Task: estimate the r2SCAN meta-GGA result for delta-VO(PO4).
Answer: net spin moment 0.0 μB/atom

Q: What does r2SCAN+rVV10 give for MnRhBi3 (space group Cmmm)?
A: The energy cost of exfoliation per unit area (ΔE_exf) is 33.0 meV Å⁻² and the exfoliation energy per unit area without the van der Waals term is 13.8 meV Å⁻².

Q: What does r2SCAN meta-GGA give for cubic CaCu3Rh4O12 (space group Im-3, #204)?
A: The calculated bandgap energy is 0.0 eV.

Q: What does r2SCAN meta-GGA give for orthorhombic Sc5As2S (space group Pnma, #62)?
A: The ΔEf is -1.4 eV per atom.

Task: estimate the r2SCAN meta-GGA result for orthorhombic SrGe (space group Pnma, #62).
Answer: crystallographic density Dx 4.65 g/cm3, energy above the convex hull of competing phases 15 meV/atom, energy of cohesion 3.54 eV per atom and Fermi-level density of states 0.23 per eV per atom

Q: What does r2SCAN meta-GGA give for Sc3Ti2Ge3 (space group P63/mcm)?
A: The rigidity modulus is 79 GPa and the elastic modulus is 188 GPa.

Q: What does HSE06 hybrid DFT give for Sr4LaAsSe4 (space group P42/m)?
A: The calculated bandgap energy is 1.3 eV.

Q: What does r2SCAN meta-GGA give for AlB2-type HfB2 (space group P6/mmm)?
A: The incompressibility is 257 GPa.
In experiments on it, the bulk modulus is 282 GPa (powder, radial X-ray diffraction under pressure).

Task: estimate the r2SCAN meta-GGA result for rhombohedral ZrNbNi3Si (space group R3m, #160).
Answer: mean E_vac for a set of vacancies 1.98 eV

Task: estimate the G0W0 with spin-orbit coupling result for monoclinic Ba4Ta2Se9 (space group C2/c, #15).
Answer: calculated bandgap energy 2.0 eV

Task: estimate the r2SCAN+rVV10 result for NiO2 (space group Pnma).
Answer: incompressibility 134 GPa

Q: What does HSE06+D3 give for orthorhombic BaCu2Se2 (space group Pnma, #62)?
A: The cell volume per atom is 21 A^3/atom.
When it is measured, the volume is 21.78 Å³/atom (diffraction).

Q: What does HSE06 hybrid DFT give for orthorhombic GaTaO4 (space group Pbcn, #60)?
A: The calculated Eg (direct) is 4.70 eV and the calculated band gap with SOC is 4.65 eV.
In the lab, GaTaO4 (P2/c) shows a band gap of 4.61 eV (powder, diffuse reflectance).

Q: What does r2SCAN meta-GGA give for tetragonal La2Cu2Ge2NH (space group P-4m2, #115)?
A: The crystallographic density Dx is 6.59 g/cm3, the energy of cohesion is 4.51 eV per atom and the Fermi-level density of states is 0.34 per eV per atom.

Task: estimate the HSE06 hybrid DFT result for B-V2O5 (space group C2/c, #15).
Answer: calculated Eg (direct) 2.81 eV
In experiments on V2O5 (Pmmn), the smallest direct gap is 2.3 eV (powder, diffuse reflectance).

Task: estimate the DD-RSH-CAM with spin-orbit coupling result for rhombohedral Li2CaSn2Te4 (space group R-3m, #166).
Answer: calculated bandgap energy 1.4 eV